DFT results

Formula  Space group  Case  Theory  Volume [Å³/atom]  experiment
Ag3Al2GaLi3Sc3  No. 44  biaxial ε_∥ = +0.5%, (001) plane  r2SCAN+D3(BJ)-ATM  17  -
Pd2Si (palladium silicide)  No. 129  -  PBEsol  14  Pd2Si (P-62m): volume = 13.94 Å³/atom (diffraction)